DFT results

[r²SCAN] NaLi2As (space group No. 62): density = 2.37 g/cm³, cohesive energy = 2.47 eV/atom
[r²SCAN+U] BaMgMo3O8 (space group No. 186), temperature: 300: lattice thermal conductivity along c at 300 K by the Boltzmann equation in r2SCAN+U = 3.46 W/(m K)
[r²SCAN+rVV10] Ge4Te3S (space group No. 12): net moment = 0.00 μB per atom
[r²SCAN] InGaN2 (space group I-42d): theoretical band gap = 0.77 eV [experiment: In0.5Ga0.5N (alloy, wurtzite, P63mc): band gap 1.75 eV (film, 295 K, optical absorption)]